Simulation summary

According to HSE06, cubic BaSnO3 (Pm-3m) has a calculated band gap of 2.48 eV. Experimentally, it has a band gap of 3.1 eV (perovskite). According to HSE06, the (100) surface of Y2Ni2Ga (Immm) (6.2 Å film) has a calculated band gap of 0.00 eV. At the r2SCAN+D3(BJ) level, MgSe₂Zn (Pmn2₁) shows a calculated band gap of 2.44 eV. According to DD-RSH-CAM, Br₂Pb₃SeTe (P-1) has a calculated band gap of 1.56 eV. At the HSE06 level, BO₂SeY(100) (Cmc2₁) (11.2 Å thick film) shows a calculated band gap of 3.69 eV. When bulk BO2SeY (Cmc21) is measured, the band gap is 3.45 eV (optical). According to PBEsol, a (100) film of ScNiSn (about 10 Å thick) has a calculated band gap of 0.00 eV. At the TASK level, Fr₂S₂Te(110) (Cmc2₁) (6.4 Å thick film) shows a calculated band gap of 2.67 eV. At the r2SCAN+D3(BJ) level, AsCu₃KPRb₂ (R3m) shows a calculated band gap of 1.60 eV. According to PBEsol, a (100) slab of Mo₂V₅ (parent-cubic {332} orientation, thickness of about 9 Å, with replacement of the outermost vanadium by tantalum) has a calculated band gap of 0.00 eV. At the r2SCAN+SOC level, InMg₂PtSr(100) (I4mm) (8.7 Å thick film) shows a calculated band gap of 0.00 eV. At the r2SCAN+SOC level, rock salt PoSr(001) (13.5 Å thick film) shows a calculated band gap of 1.44 eV. According to r2SCAN+SOC, As₂Mo(100) (Cmc2₁) (9.7 Å thick film) has a calculated band gap of 0.00 eV. In the lab, bulk As2Mo (C2/m) shows a band gap of 0 eV (a metal, no gap).